## Sc₃LaN₄ (#65), Cmmm site ordering
LDA results
theoretical band gap: 0.00 eV

## HfZrSiO₆ (#3), under an applied pressure of 0.5 GPa
optB88-vdW results
theoretical band gap: 4.54 eV

## ordered Hg₀.₈Zn₀.₂Se (#160)
BLYP results
theoretical band gap: 0.00 eV

## ordered In₀.₅Sc₀.₅N (#115), (001) in-plane biaxial strain of -1%
revPBE results
theoretical band gap: 1.37 eV

## HfPtS2Se2 (Pm), +1.5% shear strain between [010] and [100]
HSE06@PBE results
theoretical band gap: 0.84 eV

## orthorhombic SnAg₈Se₆, applied [010]–[001] shear of +5.4%
HSE06 results
remark: doubtful: the step to a band edge, which was taken from another method's bands, may not hold here
theoretical band gap: 0.61 eV
lab value: unstrained SnAg8Se6 (β', Pmn21): optical gap = 0.83 eV (295 K, absorption edge)

## barium yttrium tantalate (#123), +2% [110] uniaxial strain
HSE06@PBE results
theoretical band gap: 4.28 eV
lab value: unstrained Ba2YTaO6 (Fm-3m): band gap = 4.6 eV (powder, diffuse reflectance)

## spinel Lu₂MgS₄, (001)-plane biaxial strain: +3.6%, cell clamped out of plane
GGA-PBEsol results
theoretical band gap: 1.91 eV

## Sr₂MgTeO₆ (#123)
HSE03 results
theoretical band gap: 0.15 eV

## CoFeSi₄ (#166)
WC results
theoretical band gap: 0.00 eV

## Zr₂VN₃ (#139), using the HfZr₂N₃ cell parameters
GGA-PBE results
theoretical band gap: 0.00 eV

## In₂Ga (#139)
PBE+rVV10L results
theoretical band gap: 0.00 eV

## PbCdS2 (R-3m)
AM05 results
theoretical band gap: 0.78 eV

## CaMgF4 (Pmn21)
PBE0@PBE results
theoretical band gap: 9.33 eV

## ordered Ge₀.₅Si₀.₅O₂ (#14), -1% [100] uniaxial strain
HSE06@PBE results
theoretical band gap: 4.78 eV

## CoAgAl (P3m1), on the lattice of CoCuAl
PBE+D2 results
theoretical band gap: 0.00 eV

## ordered Rb₀.₅K₀.₅Au₃S₂ (#8), -2.25% [001] uniaxial strain
LDA results
theoretical band gap: 1.17 eV

## TaMoSe2Te2 (P3m1), +2.4% biaxial strain in the (0001) plane, other dimensions held
r²SCAN results
theoretical band gap: 0.00 eV

## cesium oxide (#58)
LDA results
theoretical band gap: 0.79 eV
lab value: Cs2O (R-3m): band gap = 2.1 eV (n-type, approximate)

## bismuth sulfide, 2D sheet
PBEsol+D3(BJ) results
theoretical band gap: 1.03 eV

## ordered BaZr₀.₅Hf₀.₅O₃ (#123), under an applied pressure of 8 GPa
GGA-PBE results
theoretical band gap: 3.34 eV

## germanium selenide (#72)
LDA results
theoretical band gap: 0.00 eV
lab value: GeSe (orthorhombic distorted rocksalt, Pnma): band gap = 1.1 eV

## hexagonal GeSb4Te7 (P-3m1)
HSE06@PBE results
remark: doubtful: the step to a band edge, which was taken from another method's bands, may not hold here
theoretical band gap: 0.30 eV
lab value: GeSb4Te7 (amorphous): optical gap = 0.5 eV (film, optical transmission)

## ordered Cd₀.₂₅Hg₀.₂₅Zn₀.₅Se (#156), (112̄0) in-plane biaxial strain of +2%
vdW-DF-cx results
theoretical band gap: 0.00 eV